DFT results

Within r²SCAN+U, monoclinic MgMoO4 (#11) (temperature: 300) is found to have a lattice thermal conductivity in its best direction at 300 K by the Boltzmann equation in r2SCAN+U of 2.84 W/(m K), a mean lattice thermal conductivity with one isotope of each element at 300 K by the Boltzmann equation in r2SCAN+U of 2.27 W/(m K), a share of the heat-carrying phonons' scattering that is by four-phonon collisions at 300 K by the Boltzmann equation in r2SCAN+U of 14.3 %, a free path beyond which half of the heat is carried at 300 K by the Boltzmann equation in r2SCAN+U of 19.6 nm, a lattice thermal conductivity along a at 300 K by the Boltzmann equation in r2SCAN+U of 2.84 W/(m K) and a lattice thermal conductivity along b at 300 K by the Boltzmann equation in r2SCAN+U of 2.08 W/(m K). Within HSE06 hybrid DFT, orthorhombic Sc2Se3 (#70) is found to have a volume of 24.2 Å³ per atom. Within Boltzmann equation in r²SCAN+U, with Mg's mass set to 58.7, MgNiO2 (I41/amd) (temperature: 300, grain: 20, mass of: Mg, mass: 58.7) (remark: without scattering by spins) is found to have a mean lattice thermal conductivity at 300 K by the Boltzmann equation in r2SCAN+U, with one element's mass changed of 38.58 W/(m K), a lattice thermal conductivity in its best direction at 300 K by the Boltzmann equation in r2SCAN+U, with one element's mass changed of 39.04 W/(m K), a lattice thermal conductivity in its worst direction at 300 K by the Boltzmann equation in r2SCAN+U, with one element's mass changed of 37.67 W/(m K), a ratio of the best direction's lattice thermal conductivity to the worst's at 300 K by the Boltzmann equation in r2SCAN+U, with one element's mass changed of 1.04, a mean lattice thermal conductivity with one isotope of each element at 300 K by the Boltzmann equation in r2SCAN+U, with one element's mass changed of 39.79 W/(m K) and a lattice thermal conductivity along a at 300 K by the Boltzmann equation in r2SCAN+U, with one element's mass changed of 39.04 W/(m K). The (110) surface of PaOs3B (Pm-3m) was studied in r2SCAN meta-GGA, where its surface energy equals 2.70 J/m². Within the Boltzmann equation for a metal (on r²SCAN's electron-phonon coupling, with PBEsol's spin-orbit correction), cubic PaC (#225) (spin-orbit: if heavy) is found to have a phonon-limited resistivity at 300 K of 22.86 μΩ cm, a phonon-limited resistivity at 300 K along the best direction in r2SCAN, with any correction for spin-orbit coupling of 22.86 μΩ cm, a ratio of the highest to the lowest resistivity by direction in r2SCAN, with any correction for spin-orbit coupling of 1.00, a mean free path of electrons at 300 K in r2SCAN, with any correction for spin-orbit coupling of 4.1 nm, a Drude lifetime of the electrons at 300 K in r2SCAN, with any correction for spin-orbit coupling of 7.3 fs and a resistivity at 300 K of a square wire 8 nm wide in r2SCAN, with any correction for spin-orbit coupling of 31.0 μΩ cm. A (01-12)-oriented surface of trigonal Pb2CdS3 (#164) was studied in r2SCAN meta-GGA, where its surface energy equals 0.24 J/m². monoclinic KB3S5 (#5) was studied in r2SCAN meta-GGA, where its volume equals 21.1 Å³ per atom. Measurements on YTc2 (P63/mmc) find a volume of 18.43 Å³/atom (diffraction). Within r2SCAN meta-GGA, YTc2 (P63/mmc) is found to have a volume of 18.3 Å³ per atom. Within r2SCAN meta-GGA, orthorhombic ordered Sn0.5Si0.5O2 (#63) is found to have an electronic permittivity by r2SCAN of 3.26. Within phonons alone in PBEsol, at 300 K, hexagonal Sc4AsSe3 (#194) is found to have a mean free path of electrons at 300 K of 6.6 nm. monoclinic Cs4KSiBiAs2 (#11) was studied in r2SCAN meta-GGA, where its net magnetic moment equals 0.00 μB per atom. Within Eliashberg theory (on r²SCAN's linear response, with PBEsol's spin-orbit correction), tetragonal BaPtSi3 (#107) is found to have a coherence length without defects in r2SCAN, with any correction for spin-orbit coupling of 292 nm, a product of λ and the phonons' mean square energy in r2SCAN, with any correction for spin-orbit coupling of 356 meV² and a logarithmic mean energy of the phonons that couple in r2SCAN, with any correction for spin-orbit coupling of 21.4 meV. Within DFT (PBEsol), monoclinic Co3BeSi4 (#12) is found to have a logarithmic mean energy of the phonons that couple of 26.3 meV, a London penetration depth without defects of 59 nm, a coherence length without defects of 299 nm, a spread of the superconducting gap over the Fermi surface of 53 % and a product of λ and the phonons' mean square energy of 481 meV². BaSrZr2SeS5 (Pmc21) (gap: own, wavelength: 1550, thickness: 500) was studied in r²SCAN with independent particles and r²SCANh's gap, where its spread of the onset of absorption between polarisations equals 0.09 eV, its absorption coefficient at 1550 nm equals 0.00 per μm, its limiting solar efficiency of a film 500 nm thick equals 21.7 % and its electronic permittivity by independent particles equals 7.76. Within r²SCAN+rVV10, from the Fermi surface, tetragonal In4Sn (#87) is found to have a mean plasma frequency of 9.69 eV. Fe5Ge6Te6 (P-3m1) was studied in r2SCAN meta-GGA, where its density equals 6.32 g/cm³, its energy above competing phases equals 64 meV/atom, its cohesive energy equals 3.57 eV/atom and its states at Fermi level equals 0.29 per eV per atom. Within r2SCAN meta-GGA, the (211) surface of L12 ScGa3 (Pm-3m) is found to have a work function of 4.00 eV. Within phonons alone in r²SCAN, at 300 K, hexagonal ZrN (#194) (spin-orbit: if heavy) is found to have a phonon-limited resistivity at 300 K in r2SCAN, with any correction for spin-orbit coupling of 31.17 μΩ cm and a mean free path of electrons at 300 K in r2SCAN, with any correction for spin-orbit coupling of 17.4 nm. monoclinic Fe2Cr3O12 (#14) was studied in r2SCAN meta-GGA, where its shear modulus equals 30 GPa and its Young's modulus equals 66 GPa. As measured, ScPtSn (P-62c) has a volume of 19.13 Å³/atom (diffraction). half-Heusler ScPtSn was studied in r2SCAN meta-GGA, where its volume equals 21.6 Å³ per atom. Within r²SCAN+U, tetragonal MoO(OH) (#87) is found to have a calculated band gap of 1.47 eV. Within r²SCAN+rVV10, orthorhombic TlPO3 (#62) is found to have a volume of 15.9 Å³ per atom. triclinic CuGaGeSiAs2P2 (#1) was studied in MPB, on r²SCAN with the gap of HSE06, where its least pitch of two waveguides at 1550 nm equals 958 nm. Within r2SCAN meta-GGA, hexagonal SrGa2As2 (#194) is found to have a formation energy of -0.78 eV per atom.